First-principles data

Compound  Space group  Case  Functional  V/N [Å3/atom]  experiment
rutile MgF2  P42/mnm  -  revPBE  12.0  volume 10.73 Å³/atom (diffraction)
Si6C  R3m  -2.25% uniaxial strain along [11-20]  Tersoff (force field)  16.7  -
hcp Re  -  -  GGA-PBEsol  14.6  volume 14.71 Å³/atom (diffraction)
trigonal Zn$_{3}$Hg$_{5}$S$_{7}$Se  P3m1  -1.5% biaxial strain in the (11-20) plane  PET-MAD-S 1.6 (machine-learned potential)  23.6  -
orthorhombic VTiW$_{2}$O$_{8}$  Cmm2  -  GGA-PBEsol  10.6  -
orthorhombic VTiO$_{4}$  Cmmm  +3% biaxial strain in the (001) plane  MACE-MPA-0 (machine-learned potential)  11.0  -
MgCo6P4  P-6m2  -  GGA-PBEsol  11.0  volume 11.62 Å³/atom (diffraction)
ZrW2Mo  P2/m  at 10 GPa  GGA-PBE  16.4  -
rock-salt ZnO  Fm-3m  +0.8% biaxial strain in the (001) plane  PBE+D3(BJ)  10.1  unstrained ZnO (P63mc): volume 11.80 Å³/atom (diffraction)
BSb  P63/mmc  -  DFT-LDA  22.2  -
In2Ga2AlAs5  R3m  R3m order with 21% unlike pairs  GFN1-xTB (tight binding)  24.4  -
Na2PbNP  P4/mmm  -  GGA-PBE  19.8  -
orthorhombic Co$_{2}$FeWP$_{2}$  Pmc2$_{1}$  -3% biaxial strain in the (001) plane  GGA-PBE  11.3  -
Zn2SeS  P3m1  -  Stillinger-Weber (force field)  21.3  -
senarmontite (Sb$_{2}$O$_{3}$)  -  -  PET-OMAD-S+D3(BJ) (machine-learned potential)  15.7  volume 17.17 Å³/atom (diffraction)
rhombohedral Ga$_{3}$In$_{2}$PSb$_{4}$  R3m  -  PET-OMat-S (machine-learned potential)  30.8  -
W7Ta  C2/m  -  GGA-PBEsol  15.9  -
La2BiF2Cl  P4mm  -  GGA-PBE  23.2  -
InAlO3  C2/m  +4.5% uniaxial strain along [001]  GGA-PBEsol  12.0  -
tetragonal SnPbO$_{3}$  P4mm  -  vdW-DF  15.3  SnPbO3 (Fd-3m): volume 15.39 Å³/atom (diffraction)
orthorhombic Zn$_{4}$PTe$_{2}$Br  Pmm2  -  GGA-PBE  27.4  -
monoclinic RuTiO$_{4}$  P2$_{1}$/c  +2% biaxial strain in the (010) plane  MACE-MPA-0 (machine-learned potential)  10.2  -
hexagonal SiS$_{2}$  P6$_{2}$22  -  SevenNet-l3i5 (machine-learned potential)  27.6  SiS2 (I-42d): volume 21.34 Å³/atom (diffraction)
2H-SiC  P6$_{3}$mc  -0.5% uniaxial strain along [0001]  Vashishta (force field)  10.1  unstrained SiC (P63mc): volume 10.34 Å³/atom (diffraction)